CdSnO3 (Pnma) | GGA-PBE | lattice constant a 5.650 Å | lattice constant b 8.009 Å | lattice constant c 5.539 Å | density 7.397 g/cm³ | mean distance to the nearest neighbour 2.125 Å | shortest distance between two atoms 2.079 Å [experiment: a = 5.575, b = 7.871, c = 5.459 Å (powder, on the paper's own axes), density = 7.615 g/cm³ (perovskite type, X-ray cell volume)]
gallium aluminum nitride (Ga2AlN3) (P3m1, No. 156), (11-20) facet, 8.0 Å thin film | HSE | computed smallest direct gap 2.884 eV [experiment: Ga2AlN3 (alloy, P63mc): band gap = 4.09 eV (film, photoluminescence peak)]
aluminum gallium selenide (AlGa5Se6), two-dimensional crystal | PBE+D3 (remark: doubtful) | ionization potential 5.68 eV
Zn4MgHgS4Se2 (Cm, No. 8) | r2SCAN+D4 | electron effective mass 0.17 m_e
niobium phosphide (NbP) (I4_1md, No. 109), (110) facet, 7.0 Å thin film | GGA-PBEsol | surface energy 2.51 J/m2
AlGaPSb (R3m, No. 160), point defect Ge_Al, 1 in every 7 substituted | GGA-PBEsol (remark: doubtful) | density of states within about 0.4 eV of the Fermi level 0.140 states/eV per atom
lanthanum silicide (La3Si2) (P4/mbm, No. 127), point defect As_Si, 1 in every 12 substituted | GGA-PBEsol | substitution energy -1.30 eV
InBNP (P3m1, No. 156), (11-20) facet, 5.1 Å thin film | MACE-MPA-0 (machine-learned potential) | surface energy 0.54 J/m2
SiGe (I-4m2), (100) surface, 7.9 Å film, hydrogen-capped | GGA-PBE | electron affinity 3.44 eV
titanium tantalum vanadium oxide (Ti2TaVO8) (Pmm2, No. 25) | GGA-PBEsol | density of states within about 0.4 eV of the Fermi level 0.305 states/eV per atom | spin polarisation near the Fermi level 51.29 % | largest spin moment on one atom 1.298 μB | energy of mixing from TiVO4 and TiTaO4 in the P21/m structure -33.77 meV/atom
CoNi2, (0001) film, about 12 Å thick ({111} on the underlying cubic axes) | optB88-vdW | computed band gap 0.00 eV
monoclinic HfO2 (P21/c), neutral Hf interstitial, 24-atom cell | GGA-PBEsol | largest shift of a host atom 0.275 Å